Calculated properties

hexagonal yttrium oxide (P$\bar{3}$m1, no. 164) / DFT (PBEsol) / low-frequency dielectric constant: 19.5; vs observed: Y2O3 (cubic, Ia-3): static permittivity = 15
tetragonal Li$_5$PS (P4/mmm, no. 123) / SOGGA / low-frequency dielectric constant: 13.8
trigonal CsTiO$_6$I (P312, no. 149) / DFT (r2SCAN) / low-frequency dielectric constant: 9.5
Mg2Cd2STe3 (Cm), at 1.5 GPa / DFT (r2SCAN) / low-frequency dielectric constant: 8.5
tetragonal MgZnSSe (P$\bar{4}$m2, no. 115) / N12 / low-frequency dielectric constant: 8.2
orthorhombic Na$_2$CdCl$_4$ (Cmmm, no. 65), using the Na$_2$CdBr$_4$ cell parameters / r²SCAN+D4 / low-frequency dielectric constant: 7.1
cubic K$_3$TaTe$_4$ (I$\bar{4}$3m, no. 217) / DFT (PBEsol) (remark: doubtful) / low-frequency dielectric constant: 10.2
trigonal Ca$_2$OsO$_6$ (P$\bar{3}$, no. 147), using the Sr$_2$OsO$_6$ cell parameters / r²SCAN+D3(BJ) / low-frequency dielectric constant: 39.0
SrIn2O4 (Pnma), +1.2% uniaxial strain along [001] / DFT (r2SCAN) / low-frequency dielectric constant: 13.3; vs observed: unstrained SrIn2O4 (Pnma): static permittivity = 12.3 (polycrystal, 96.5% dense, microwave dielectric measurement)
orthorhombic Ca$_3$SnF$_2$ (Cmcm, no. 63), biaxial ε$_∥$ = -0.8%, (001) plane / DFT (r2SCAN) (remark: doubtful) / low-frequency dielectric constant: 21.4
Cs2CaCd2S4 (C2/m), +2.4% uniaxial strain along [100] / DFT (r2SCAN) / low-frequency dielectric constant: 12.4
tetragonal Ag$_2$ScInS$_4$ (I$\bar{4}$, no. 82), under +2.4% shear between [001] and [100] / DFT (PBEsol) / low-frequency dielectric constant: 10.2
triclinic K$_3$LuBrCl$_5$ (P1, no. 1), using the Rb$_3$LuBrCl$_5$ cell parameters / DFT (r2SCAN) / low-frequency dielectric constant: 6.5
tetragonal indium arsenate (I4$_1$/amd, no. 141) / DFT (PBEsol) / low-frequency dielectric constant: 11.3
cubic NaAu$_3$TiS$_4$ (P$\bar{4}$3m, no. 215) / DFT (r2SCAN) (remark: doubtful) / low-frequency dielectric constant: 9.7
BeMg3Te4 (P-43m) / DFT (PBEsol) / low-frequency dielectric constant: 8.5